Calculated properties

rhombohedral CaMgPt2O6 (space group R3) | DFT-PBEsol | B0: 179 GPa
SrSiO3 (space group Pm-3m), at 5 GPa | SG4 | calculated E_gap: 3.18 eV
monoclinic Mg2HfO4 (space group C2/m) | r2SCANh | calculated minimum direct band gap: 5.331 eV
CaHfPt2 (space group P4/mmm) | DFT-r2SCAN | in-plane ρ0 × λ (⊥ c): 11.39 10⁻¹⁶ Ω m² | product of resistivity and electron mean free path along the c direction: 12.56 10⁻¹⁶ Ω m²
trigonal CoAgSn2 (space group P-3m1) | DFT (LDA) | formation energy: -0.08 eV atom⁻¹
TiW3 (space group Immm) | DFT-HSE06 | electronic density of states near the Fermi level (within about 0.2 eV): 0.579 states/eV per atom | ⟨vF⟩: 5.136 10⁵ m/s
Al2SnTe (space group I-42d) | PET-OMAD-S (machine-learned potential) | atomic volume: 29.9 Å^3/atom
cubic Y3Al (space group Pm-3m) | OFR2 | atomic volume: 26.6 Å^3/atom
RbK3Ag4Se4 (space group I4mm) | DFT-r2SCAN | highest Gamma-point phonon wavenumber of the calculated cell: 149.9 1/cm | mixing energy relative to KAgSe and RbAgSe in the P4/nmm structure: 2.295 meV/atom
Ta3MoGeP3 (space group Amm2) | r2SCAN+D3(BJ)-ATM | atomic volume: 15.7 Å^3/atom
SiP (space group R-3m), at 4.5 GPa | r2SCAN+D3(BJ) (remark: without LO-TO splitting) | highest optical phonon frequency at Γ: 582 1/cm; vs measured: SiP (Cmc21) at ambient pressure: highest zone-centre phonon = 554 cm⁻¹ (polarised Raman)
tetragonal AgCuAl2Te4 (space group I-4), (100) plane strained biaxially by +3%, remaining dimensions unchanged | DFT-PBEsol (remark: without LO-TO splitting) | highest optical phonon frequency at Γ: 294 1/cm
zinc-blende GaSb (space group F-43m) | PET-OMAD-S (machine-learned potential) | B0: 48 GPa; vs measured: bulk modulus = 56 GPa (polycrystal, 298 K)
rhombohedral ScGeSe3 (space group R-3) | HSE06+D3(BJ) (remark: doubtful) | harmonic average of the effective mass of holes over crystal directions: 0.500 m0
ZrRu2In (space group Cmmm) | DFT-r2SCAN | atomic volume: 16.9 Å^3/atom
Sr2Cu3Sn (space group R-3m) | WC (remark: doubtful: it includes the strain energy of another functional's geometry) | formation energy: -0.13 eV atom⁻¹